Task: estimate the DFT (r2SCAN) result for Ca3MgSe4 [Cmmm].
Answer: ΔEf -2.1 eV atom⁻¹

Task: estimate the DFT (r2SCAN) result for MoAl4 [Cmmm].
Answer: ΔEf 0.1 eV atom⁻¹

Task: estimate the r²SCAN+rVV10 result for SnGeSe2 [Pm].
Answer: thermal-conductivity-weighted median phonon mean free path at 300 K from r2SCAN BTE calculations 5.3 nm and proportion of heat-carrying phonon scattering due to four-phonon interactions in an r2SCAN BTE calculation at 300 K 9.4 %

Q: What does the Boltzmann equation for a metal (on r²SCAN's electron-phonon coupling, with PBEsol's spin-orbit correction) give for Sc2GaSn3 [I41/amd]?
A: The electron mean free path λ at 300 K (r2SCAN, with any SOC correction) is 6.6 nm, the ρph(300 K) is 26.81 μΩ·cm, the r2SCAN resistivity of a square wire of width 8 nm at 300 K, including any spin-orbit correction is 34.3 μΩ·cm, the τ_Drude (300 K, r2SCAN, SOC-corrected where applicable) is 9.0 fs, the resistivity anisotropy ρ_max/ρ_min (r2SCAN, with any spin-orbit correction) is 3.07 and the r2SCAN electron-phonon resistivity at 300 K in the lowest-resistivity direction, including any SOC correction is 20.78 μΩ·cm.

Q: What does r²SCAN+rVV10 give for Na3ErI6 [C2]?
A: The ΔEf is -1.5 eV atom⁻¹.

Task: estimate the phonons alone in r²SCAN, at 300 K result for Y4AsS3 [I4/mmm].
Answer: electron mean free path λ at 300 K (r2SCAN, with any SOC correction) 6.3 nm and phonon contribution to the electrical resistivity at 300 K at the r2SCAN level, with any spin-orbit coupling (SOC) correction included 21.51 μΩ·cm

Q: What does Boltzmann equation in r²SCAN+U give for Ni4Ta2O9 [P-3c1]?
A: The coherence fraction κC/κL at 300 K (r2SCAN+U, BTE) is 5.43 % and the r2SCAN+U BTE mode-averaged phonon linewidth normalized by frequency at 300 K is 2.10 %.

Task: estimate the r²SCAN+rVV10 result for Sc5Pd4Si6 [Immm].
Answer: rigidity modulus 77 GPa and E-modulus 193 GPa

Q: What does DFT (r2SCAN) give for wurtz-stannite Ag2CdSnS4?
A: The mean atomic volume is 25 A^3/atom.

Task: estimate the r²SCAN+rVV10 result for GaPbBi [I4mm].
Answer: rigidity modulus 8 GPa and E-modulus 22 GPa

Q: What does DFT (r2SCAN) give for SmAuAs2 [Pnma]?
A: The mean atomic volume is 21 A^3/atom.

Q: What does DFT (r2SCAN) give for Ba5Sb3O [I4/mcm]?
A: The ρ is 5.23 g cm⁻³, the energy relative to competing phases is 14 meV per atom and the E_coh per atom is 3.95 eV atom⁻¹.

Task: estimate the DFT (r2SCAN) result for Ti2Ni3Cu3 [Pmm2] (spin-orbit: if heavy).
Answer: r2SCAN resistivity of a square wire of width 8 nm at 300 K, including any spin-orbit correction 29.9 μΩ·cm

Q: What does Eliashberg theory (on r²SCAN's linear response, with PBEsol's spin-orbit correction) give for W2Si [I4/mcm] (spin-orbit: if heavy)?
A: The clean-limit coherence length (r2SCAN, with any SOC correction) is 164 nm, the relative spread of the superconducting gap over the Fermi surface (r2SCAN, with any SOC correction) is 41 % and the λ⟨ω²⟩ (r2SCAN, with any SOC correction) is 274 meV².

Q: What does Boltzmann equation in r²SCAN give for kesterite CZTS?
A: The off-diagonal fraction κOD/κL at 300 K (BTE, r2SCAN) is 1.45 %, the ratio of the largest to the smallest principal lattice thermal conductivity at 300 K calculated with r2SCAN is 1.03, the lattice thermal conductivity along the least conductive direction at 300 K (r2SCAN) is 9.29 W/(m·K), the mode-averaged phonon linewidth normalized by frequency at 300 K with the r2SCAN meta-GGA is 2.1 % and the directionally averaged lattice thermal conductivity κL at 300 K from the r2SCAN phonon BTE is 9.38 W/(m·K).
As measured, Cu2ZnSnS4 (I-4) has a thermal conductivity of 4.72 W/(m K) (300 K).

Q: What does r²SCAN+rVV10 give for CsCoP [P4/nmm]?
A: The site magnetic moment (max.) is 0.43 Bohr magnetons, the saturation magnetisation μ_0M_s is 0.08 T, the magnitude of the spin polarisation P at the Fermi energy is 44 % and the lowest energy among non-FM spin configurations, referenced to FM is 7 meV per magnetic atom.

Task: estimate the DFT (r2SCAN) result for TaPt [P4/mmm].
Answer: mean atomic volume 16 A^3/atom

Task: estimate the DFT (r2SCAN) result for Gd2Ti2O5Te2 [I4/mmm].
Answer: ΔEf -2.9 eV atom⁻¹

Q: What does r²SCAN+U give for FeV(PO4)2F2 [P-1]?
A: The rigidity modulus is 41 GPa and the E-modulus is 101 GPa.

Task: estimate the anisotropic Eliashberg theory in PBEsol, with spin-orbit coupling result for Ta2Te2Se [P21/m].
Answer: superconducting transition temperature from anisotropic Eliashberg theory including spin-orbit coupling 1.0 K

Task: estimate the r²SCAN+U+rVV10 result for BaCu2O2 [I41/amd].
Answer: mean atomic volume 16 A^3/atom
As measured, it has a volume of 16.48 Å³/atom (diffraction).

Task: estimate the hybrid DFT (HSE06) result for perovskite scandium chromite (temperature: 300).
Answer: four-phonon scattering rate normalized to the total rate for heat-carrying phonons at 300 K (BTE at the HSE06 level) 14.8 % and cutoff MFP giving half of the total lattice thermal conductivity at 300 K by the BTE with the HSE06 hybrid functional 19.2 nm

Task: estimate the DFT (r2SCAN) result for SrPd4As2 [Cmmm].
Answer: ρ 8.45 g cm⁻³, energy relative to competing phases 32 meV per atom, E_coh per atom 4.09 eV atom⁻¹ and DOS at the Fermi level 0.40 per eV per atom

Task: estimate the DFT (r2SCAN) result for Ba2Cu3Ge5 [Ibam].
Answer: ρ 6.73 g cm⁻³, energy relative to competing phases 51 meV per atom, E_coh per atom 3.86 eV atom⁻¹ and DOS at the Fermi level 0.31 per eV per atom

Q: What does r²SCANh give for bismuth orthoborate [P21/c]?
A: The mean atomic volume is 13 A^3/atom.
Experiment gives it a volume of 13.07 Å³/atom (diffraction).

Task: estimate the DFT (PBEsol) result for ThCr2Si2C [P4/mmm].
Answer: mean atomic volume 14 A^3/atom

Task: estimate the hybrid DFT (HSE06) result for Mg2HgCdTe4 [I-42m].
Answer: calculated band-gap energy 1.9 eV

Task: estimate the linear response in r²SCAN result for La2Au3In5 [Cmc21].
Answer: electron-phonon interaction constant λ 0.59

Q: What does the Boltzmann equation for a metal (on r²SCAN's electron-phonon coupling, with PBEsol's spin-orbit correction) give for Ta3GeC [Cmcm]?
A: The electron mean free path λ at 300 K (r2SCAN, with any SOC correction) is 4.4 nm, the phonon contribution to the electrical resistivity at 300 K at the r2SCAN level, with any spin-orbit coupling (SOC) correction included is 50.87 μΩ·cm, the r2SCAN resistivity of a square wire of width 8 nm at 300 K, including any spin-orbit correction is 42.5 μΩ·cm, the τ_Drude (300 K, r2SCAN, SOC-corrected where applicable) is 8.7 fs, the ρ_max/ρ_min over crystal directions is 2.89 and the phonon-limited resistivity along the most conductive direction at 300 K is 30.84 μΩ·cm.

Q: What does r²SCAN+U give for Ca3Fe2Hf2SiO12 [I41/acd]?
A: The MFP above which phonons contribute half of κL at 300 K from the Boltzmann transport equation with r²SCAN+U is 45.4 nm and the r2SCAN+U BTE 4ph share of heat-carrying phonon scattering at T = 300 K is 4.6 %.

Q: What does r²SCAN, harmonic give for Ca5PN5 [Pbcm]?
A: The lowest zone-centre optical mode frequency calculated with r2SCAN (negative if imaginary) is 48 1/cm, the highest Γ-point phonon frequency without LO-TO splitting (r2SCAN) is 880 1/cm, the lowest cell-doubling phonon frequency (r2SCAN, negative if imaginary) is -36 1/cm, the max. imag. phonon freq. (r2SCAN, listed as negative, 0 if none) is -36 1/cm and the max. phonon freq. (r2SCAN) is 886 1/cm.

Q: What does DFT (r2SCAN) give for BiTa7O19 (10-11) [P-6c2]?
A: The surface energy σ is 1.2 J/m^2.